First-principles data

Sc3TiSn2N2 (P3m1) by r2SCAN -> elastic modulus C33 251.9 GPa, elastic modulus C44 80.75 GPa, Poisson's ratio (Voigt–Reuss–Hill average) 0.227, isotropic aggregate VP 6.417 km s⁻¹, aggregate shear-wave velocity VS 3.812 km s⁻¹, Debye temperature derived from elastic moduli 496.4 K
PtCoNi (P3m1) by SevenNet-0 (machine-learned potential) (remark: without LO-TO splitting) -> highest-frequency Γ mode without LO–TO splitting 280 cm-1
ScGeIO6 (P312), in the ScPbIO6 lattice by M05 -> theoretical VBM–CBM gap 4.33 eV
Sn2Pb3Si3 (Amm2) by SevenNet-l3i5 (machine-learned potential) -> GH 13.04 GPa, polycrystalline Young's modulus (Hill) 35.67 GPa, Poisson's ratio (Voigt–Reuss–Hill average) 0.367, isotropic aggregate VP 3.213 km s⁻¹, aggregate shear-wave velocity VS 1.471 km s⁻¹, Debye temperature derived from elastic moduli 154.7 K
Ti3O (R32) by PBEsol+DMFT -> max. long-lived d moment (PM state) 0.118 Bohr magnetons, max. d-shell μ_inst 1.622 Bohr magnetons, QP mass enhancement 1.237
Ti3HfCN3 (P4/mmm) by MS2 -> density of states N(E) averaged over approximately EF ± 0.2 eV 0.370 states/eV per atom
MnAl2TiO6 (R3), (0001) in-plane biaxial strain of +1% by HSE06 (remark: not the ground state) -> volume 9.6 A^3/atom
RhCu (I41/amd) by LDA (remark: doubtful: it includes the strain energy of another functional's geometry) -> E_f 0.11 eV/atom
face-centered cubic Rn by r2SCAN+D3(BJ) -> electron effective mass m* 0.32 mₑ
Na2SiSe3 (Cmc21), (001) in-plane biaxial strain of -1% by PET-OMat-S+D3(BJ) (machine-learned potential) -> volume 26.6 A^3/atom
C4H5N3O2 (P1), at p = 6 GPa by r2SCAN+D3(BJ) -> volume 7.6 A^3/atom [measured: C4H5N3O2 (P1) at ambient pressure: volume = 9.69 Å³/atom (105 K, diffraction)]
CSi5 (C222), (010) in-plane biaxial strain of +3% by PET-OMat-S (machine-learned potential) -> volume 17.0 A^3/atom
Co4PdSi5 (P4/m) by HISS -> theoretical VBM–CBM gap 0.00 eV
chalcopyrite AgInSe2 (I-42d) by HSE06 -> volume 28.3 A^3/atom [measured: volume = 27.27 Å³/atom (diffraction)]
Fe6Cu3PdNi2 (P4/mmm) by HSE06 -> density of states N(E) averaged over approximately EF ± 0.4 eV 0.409 states/eV per atom, degree of spin polarisation around EF -47.52 %, highest spin magnetic moment among all atomic sites 3.247 Bohr magnetons
Si4Se5S (C2/m) by r2SCAN-L -> theoretical VBM–CBM gap 0.00 eV
Bi2Au2Sn (P3m1) by r2SCAN -> density of states N(E) averaged over approximately EF ± 0.2 eV 0.524 states/eV per atom
CrGa (Pm-3m), ε_[111] = -1.6%, uniaxial by r2SCAN -> density of states N(E) averaged over approximately EF ± 0.4 eV 0.362 states/eV per atom, highest spin magnetic moment among all atomic sites 3.639 Bohr magnetons, strain energy 2.481 meV atom⁻¹, σ_uniaxial (tensile > 0) -3.452 GPa
ScTiGeN (P-3m1) by PET-MAD-S 1.6 (machine-learned potential) -> volume 13.9 A^3/atom
Sr2PdAg (P4/mmm) by OFR2 -> E_f -0.35 eV/atom
Hg2Tl4SeS (P2/m) by MACE-MPA-0 (machine-learned potential) (remark: doubtful: it relaxed to a cell whose proportions differ from the given one's by over 8%) -> E_f -0.27 eV/atom
Sc6TeO12 (R-3), at p = 4 GPa by PBEsol -> theoretical lowest direct bandgap 3.553 eV
Pd3Au2Ga2 (C2/m) by HSE06 -> density of states N(E) averaged over approximately EF ± 0.2 eV 0.273 states/eV per atom
CsSe3 (P-1) by PBEsol -> theoretical VBM–CBM gap 0.76 eV
Sr3Sb2O4Te2 (R-3m) by PBEsol (remark: doubtful: it includes the strain energy of another functional's geometry) -> E_f -1.63 eV/atom
Cs2RbNbOF5 (I4mm), -1% biaxial strain in the (100) plane by TM -> density of states N(E) averaged over approximately EF ± 0.2 eV 0.548 states/eV per atom
SnSi5N8 (F-43m) by GFN1-xTB (tight binding) (remark: without LO-TO splitting) -> highest-frequency Γ mode without LO–TO splitting 832 cm-1
Ir3Ni2GeSi4 (Amm2) by PBEsol -> density of states N(E) averaged over approximately EF ± 0.2 eV 0.449 states/eV per atom
NiAgCo3 (Cm) by EAM (force field) -> GH 37.51 GPa, polycrystalline Young's modulus (Hill) 103.6 GPa, Poisson's ratio (Voigt–Reuss–Hill average) 0.381, isotropic aggregate VP 4.631 km s⁻¹, aggregate shear-wave velocity VS 2.029 km s⁻¹, Debye temperature derived from elastic moduli 293.8 K
Nb4Ir3Pt (P2/m) by r2SCAN -> E_f -0.64 eV/atom
Ba2MnO3 (P-3m1) by PBEsol+DMFT -> max. long-lived d moment (PM state) 4.889 Bohr magnetons, max. d-shell μ_inst 4.900 Bohr magnetons
SnGe6Se3Te4 (R3m), (0001) in-plane biaxial strain of +0.75% by optB88-vdW -> theoretical VBM–CBM gap 0.42 eV